First-principles data

Formula	Symmetry	Case	Functional	Remark	Result	measured
magnesium vanadium oxide (MgVO3)	Cmcm, #63	biaxially strained by +0.8% in the (100) plane	PET-OMat-S (machine-learned potential)	-	minimum optical phonon frequency ω_min at the Γ point (imaginary modes negative) 97.80 cm^-1	-
Si3Ge2Sn	I-4m2, #119	uniaxially strained by -1.2% along [001]	DFT-r2SCAN	-	cell volume per atom 23.0 A^3/atom	-
La-Sc-Ga compound LaSc2Ga3	P4/mmm, #123	biaxially strained by +0.8% in the (001) plane	DFT-HSE06	-	minimum optical phonon frequency ω_min at the Γ point (imaginary modes negative) 75.78 cm^-1	-
hafnium zirconium nitride (Hf3ZrN4)	P4/mmm, #123	-	MACE-MPA-0 (machine-learned potential)	-	Voigt–Reuss–Hill shear modulus 126.7 GPa; Young's modulus (Voigt–Reuss–Hill average) 329.2 GPa; C11 432.9 GPa; C12 225.0 GPa; C13 160.3 GPa; C33 505.8 GPa	-
InGeGaTe3	I4mm, #107	biaxially strained by +1% in the (100) plane	PET-OMat-S (machine-learned potential)	-	strain energy E_s 0.912 meV per atom; half-trace of the in-plane stress tensor (compression negative) 0.516 GPa	-
calcium cadmium zinc selenide (CaCd2ZnSe4)	R3m, #160	-	r2SCAN+D3(BJ)	-	electron band mass 0.14 mₑ	-
CsCl-type CoSi	-	-	DFT-r2SCAN	without LO-TO splitting	highest optical phonon frequency at Γ 291 cm^-1	CoSi (B20 cubic, P213): highest zone-centre phonon 423.4 cm⁻¹ (single crystal, 40 K, inelastic neutron scattering)
double perovskite LiBa2ReO6	-	-	DFT-PBEsol	-	calculated bandgap energy 1.82 eV	-
manganese cobalt arsenide (MnCo5As)	P4/mmm, #123	-	DFT-r2SCAN	doubtful: it relaxed to a cell whose proportions differ from the given one's by over 8%	density of states within about 0.2 eV of the Fermi energy 0.678 states/eV per atom; spin polarization near E_F -49.09 %; C11 130.4 GPa; C12 136.1 GPa; C13 122.8 GPa; C33 173.5 GPa	-
Ti-Co-Cu-Ga compound TiCoCuGa	F-43m, #216	P = 4 GPa	DFT-r2SCAN	-	density of states within about 0.2 eV of the Fermi energy 0.864 states/eV per atom; mean magnitude of the group velocity on the Fermi surface 2.552 10⁵ m/s	-
Sr-Au compound SrAu5	P6/mmm, #191	lattice parameters set to SrPt5 values	DFT-HSE06	without LO-TO splitting	highest optical phonon frequency at Γ 234 cm^-1	-
zinc-blende AlSb	-	-	DFT-PBEsol	-	isotropic average of the lattice thermal conductivity tensor at room temperature 41.29 W/mK; isotropic average of the lattice thermal conductivity tensor at room temperature in the absence of isotopic disorder 42.22 W/mK	thermal conductivity 60 W/(m K) (sphalerite, 300 K)
calcium nickel carbide (CaNiC)	P42/mmc, #131	-	SOGGA	-	calculated bandgap energy 0.00 eV	-
Ga3TeSe2	Cm, #8	-	r2SCAN+D4	-	m_h* (harmonic average over directions) 0.315 mₑ	-
lithium magnesium thallium oxide (LiMgTlO3)	Imm2, #44	-	DFT-PBEsol	-	Debye temperature derived from elastic moduli 380.0 K	-
indium gallium aluminum nitride (InGa4AlN6)	P3m1, #156	-	PET-MAD-S 1.6 (machine-learned potential)	-	cell volume per atom 11.9 A^3/atom	-
V3B4	Immm	-	DFT-r2SCAN	-	cell volume per atom 8.4 A^3/atom	volume 8.62 Å³/atom (295 K, diffraction)
zinc indium oxide (Zn3In2O6)	R3m, #160	biaxially strained by +1.5% in the (0001) plane	DFT (LDA)	-	cell volume per atom 12.7 A^3/atom	-
yttrium manganese silicide (YMn2Si2)	I4/mmm, #139	-	DFT-r2SCAN	doubtful	E_f -0.64 eV per atom	-
Se2F	C2/m, #12	-	rVV10	without LO-TO splitting	highest optical phonon frequency at Γ 307 cm^-1	-
Rh-Cd-Hg compound Rh2CdHg3	Cmmm, #65	-	DFT-r2SCAN	-	density of states within about 0.2 eV of the Fermi energy 0.348 states/eV per atom	-
lanthanum manganese silicide (LaMn2Si2)	I4/mmm, #139	-	DFT-r2SCAN	doubtful	minimum optical phonon frequency ω_min at the Γ point (imaginary modes negative) -465.0 cm^-1	-
Ba-Sr-Ca-Zn compound Ba6SrCa2Zn3	Cmm2, #35	+3% biaxial strain parallel to (001), zero out-of-plane strain	DFT-r2SCAN	-	calculated bandgap energy 0.00 eV	-
Pd-In compound Pd7In	I4/mmm, #139	uniaxially strained by +2% along [100]	DFT-HSE06	-	minimum optical phonon frequency ω_min at the Γ point (imaginary modes negative) 89.74 cm^-1	-